tetragonal Co₂Ge₂La (space group #139), at the lattice parameters of LaAu₂Ge₂
functional: LDA (VWN)
magnetic moment: 0.3 μB/atom

trigonal PdRh (space group #156)
functional: hybrid DFT (HSE06)
mean atomic volume: 14 Å³ per atom

tetragonal CuNb₅ (space group #123)
functional: HSE12s
theoretical energy band gap: 0.0 eV

Hf2Al (space group P63/mmc)
functional: DFT-LDA
density of electronic states g(E) within roughly 0.2 eV on either side of the Fermi level: 0.847 states/eV per atom

Mg2ZnCdSe4 (space group I-4)
functional: DFT (PBEsol)
K0: 52 GPa

rhombohedral ordered Si₀.₅Ge₀.₂₅Sn₀.₂₅ (space group #166)
functional: DFT (PBEsol)
remark: without LO-TO splitting
highest optical phonon frequency at Γ: 460 1/cm

HgMoO4 (space group C2/c)
functional: r2SCAN+D3(BJ)
mean atomic volume: 14 Å³ per atom
lab value: volume = 13.58 Å³/atom (diffraction)

tetragonal PdRh₂Ru (space group #123)
functional: DFT (PBEsol)
ΔEf: 0.0 eV atom⁻¹

monoclinic CaClO (space group #12)
functional: DFT (PBEsol)
remark: doubtful: two programs disagree under PBEsol
hole effective mass (harmonic mean over directions): 7.360 m₀

hexagonal LaNbSi₃ (space group #194)
functional: PET-OMAD-S (machine-learned potential)
ΔEf: -0.7 eV atom⁻¹

rhombohedral Mo₄TaTiW₂ (space group #166)
functional: hybrid DFT (HSE06)
density of electronic states g(E) within roughly 0.2 eV on either side of the Fermi level: 0.546 states/eV per atom

Si4GeSn3 (space group P2)
functional: AM05
theoretical energy band gap: 0.0 eV